Simulation summary

Ti3MoSi2 [Fmm2], +1% uniaxial strain along [010] / r2SCAN+SOC / volume 15.1 Å³/atom
Mg₃TaN₃ [Cmcm], ε_biax = +2% in the (100) plane / MACE-MPA-0 (machine-learned potential) / volume 13.3 Å³/atom
beta-PbO₂ [P4₂/mnm] / DFT (PBEsol) / volume 14.2 Å³/atom [experiment: volume = 13.88 Å³/atom (diffraction)]
Na₄AuIBrCl [P2/m], [001] axis strained uniaxially by -0.8% / DFT (PBEsol) / volume 26.6 Å³/atom
YPd5Ge [P4/mmm] / DFT (PBEsol) / volume 16.4 Å³/atom
Sr₂CdO₂Br₂ [C2/m] / DFT (PBEsol) / volume 22.5 Å³/atom
In2Ga2PSb3 [Cm], at 6 GPa / r2SCAN+D3(BJ) / volume 26.6 Å³/atom
Al₃N₂P [I-4m2] / PET-MAD-S 1.6 (machine-learned potential) / volume 13.2 Å³/atom
K₂ThSnS₄ [P2/m] / hybrid DFT (HSE06) / volume 28.2 Å³/atom
W₂Nb₂CN₃ [Amm2] / MACE-MPA-0 (machine-learned potential) / volume 10.5 Å³/atom
In₃Al₂As₄Sb [R3m] / HSE03 / volume 27.5 Å³/atom
Mo2SSe2Te [R3m], -2.4% biaxial strain in the (0001) plane / MACE-MPA-0+D3(BJ) (machine-learned potential) / volume 19.7 Å³/atom